First-principles data

[r2SCAN+rVV10] Ni7Ge (Fm-3m), +1.2% biaxial strain in the (001) plane: density of electronic states g(E) within roughly 0.2 eV on either side of the Fermi level = 0.889 states/eV per atom, DOS spin polarization near EF = -61.94 %, largest local spin magnetic moment μ_spin = 0.853 Bohr magnetons, strain energy per atom = 2.562 meV per atom, mean in-plane stress σ∥ (positive = tensile) = 3.120 GPa
[vdW-DF-C09] InZn3Mg4 (P4/mmm): density of electronic states g(E) within roughly 0.2 eV on either side of the Fermi level = 0.327 states/eV per atom
[r2SCAN] AgPtIn2 (P4/mmm): density of electronic states g(E) within roughly 0.2 eV on either side of the Fermi level = 0.276 states/eV per atom, ħω_p (directional average) = 7.244 eV, in-plane Drude plasma frequency = 7.173 eV, ħω_p,c = 7.383 eV, product of resistivity and electron mean free path, averaged over directions = 11.58 10⁻¹⁶ Ω m², ρλ perpendicular to the c-axis = 11.65 10⁻¹⁶ Ω m²
[r2SCAN] CuTaSe2 (P63mc): density of electronic states g(E) within roughly 0.2 eV on either side of the Fermi level = 0.039 states/eV per atom
[vdW-DF3-opt1] CrW2 (C2/m), on the lattice of VW2: density of electronic states g(E) within roughly 0.2 eV on either side of the Fermi level = 0.606 states/eV per atom
[PBEsol] MoTa7 (Cmmm), biaxially strained by -0.8% in the (010) plane: density of electronic states g(E) within roughly 0.2 eV on either side of the Fermi level = 1.149 states/eV per atom, strain energy per atom = 1.995 meV per atom, mean in-plane stress σ∥ (positive = tensile) = -2.416 GPa
[HSE06] Zn2Ni4La (I4/mmm): density of electronic states g(E) within roughly 0.2 eV on either side of the Fermi level = 0.426 states/eV per atom
[PBEsol+SOC] HgPt2Fe (P4/mmm), lattice parameters set to FePt2Zn values: density of electronic states g(E) within roughly 0.2 eV on either side of the Fermi level = 0.576 states/eV per atom, largest local spin magnetic moment μ_spin = 2.810 Bohr magnetons, largest absolute orbital contribution to an atom's magnetic moment = 0.051 Bohr magnetons
[BLYP] V4AuC2S (P-6m2): density of electronic states g(E) within roughly 0.2 eV on either side of the Fermi level = 0.706 states/eV per atom
[HSE06] Ir2TaZr5 (P-4m2), lattice parameters set to Ti5TaIr2 values: density of electronic states g(E) within roughly 0.2 eV on either side of the Fermi level = 0.721 states/eV per atom
[r2SCAN] NiPt (R-3m), biaxially strained by +0.5% in the (11-20) plane: density of electronic states g(E) within roughly 0.2 eV on either side of the Fermi level = 0.611 states/eV per atom, average electron speed at the Fermi level = 5.492 10⁵ m/s, DOS spin polarization near EF = -41.36 %, largest local spin magnetic moment μ_spin = 0.991 Bohr magnetons, strain energy per atom = 0.848 meV per atom, mean in-plane stress σ∥ (positive = tensile) = 1.992 GPa [measured: unstrained Ni0.5Pt0.5 (alloy, Fm-3m): ordered moment 0.28 μB (for Ni, magnetic diffuse neutron scattering)]
[LDA] MoNb2Ti (Fm-3m): density of electronic states g(E) within roughly 0.2 eV on either side of the Fermi level = 1.403 states/eV per atom, average electron speed at the Fermi level = 4.693 10⁵ m/s, G_VRH = 37.49 GPa, aggregate Young's modulus Y (VRH) = 105.7 GPa, C11 = 286.9 GPa, C12 = 148.7 GPa
[r2SCAN+SOC] TiZrHfSe6 (P312), under 1.5 GPa: density of electronic states g(E) within roughly 0.2 eV on either side of the Fermi level = 0.096 states/eV per atom
[rVV10] TlCdF6 (P-1) (remark: doubtful: it relaxed to a cell whose proportions differ from the given one's by over 8%): density of electronic states g(E) within roughly 0.2 eV on either side of the Fermi level = 1.024 states/eV per atom, G_VRH = 10.45 GPa, aggregate Young's modulus Y (VRH) = 27.39 GPa, polycrystalline Poisson's ratio ν (Hill average) = 0.311, aggregate compressional wave velocity VP = 2.558 km s⁻¹, shear sound speed (polycrystalline) = 1.339 km s⁻¹
[v2-sregTM] Ti2ZrS4Se2 (P3m1), -0.5% biaxial strain in the (0001) plane: density of electronic states g(E) within roughly 0.2 eV on either side of the Fermi level = 0.144 states/eV per atom
[PBEsol] Al3ZnCa3Ge2 (P-62m): density of electronic states g(E) within roughly 0.2 eV on either side of the Fermi level = 0.347 states/eV per atom, G_VRH = 43.25 GPa, aggregate Young's modulus Y (VRH) = 105.0 GPa, C11 = 108.3 GPa, C12 = 41.08 GPa, C13 = 33.69 GPa
[BEEF-vdW] Zr2Co (I4/mcm): density of electronic states g(E) within roughly 0.2 eV on either side of the Fermi level = 1.299 states/eV per atom
[LDA] Ag5Ti (P4/mmm): density of electronic states g(E) within roughly 0.2 eV on either side of the Fermi level = 0.670 states/eV per atom
[HSE06] Au4ScHfMg2Sr2 (C222): density of electronic states g(E) within roughly 0.2 eV on either side of the Fermi level = 0.730 states/eV per atom, G_VRH = 17.77 GPa, aggregate Young's modulus Y (VRH) = 48.55 GPa, polycrystalline Poisson's ratio ν (Hill average) = 0.366, aggregate compressional wave velocity VP = 3.179 km s⁻¹, shear sound speed (polycrystalline) = 1.461 km s⁻¹
[r2SCAN+rVV10] ZrSnNi4 (F-43m), at 2.5 GPa: density of electronic states g(E) within roughly 0.2 eV on either side of the Fermi level = 0.902 states/eV per atom
[rMS-RPBEl] ZrHf2N (Cmmm): density of electronic states g(E) within roughly 0.2 eV on either side of the Fermi level = 0.423 states/eV per atom, average electron speed at the Fermi level = 4.089 10⁵ m/s
[HSE06] ordered CuZn2Ge0.5Si0.5 (P-6m2), lattice parameters set to Rh2Zn4GeSi values: density of electronic states g(E) within roughly 0.2 eV on either side of the Fermi level = 0.258 states/eV per atom
[r2SCAN+rVV10] Ti2ZrSSe5 (Cm): density of electronic states g(E) within roughly 0.2 eV on either side of the Fermi level = 0.104 states/eV per atom
[PBEsol+D3(BJ)] Cd2Ba (Fd-3m): density of electronic states g(E) within roughly 0.2 eV on either side of the Fermi level = 0.958 states/eV per atom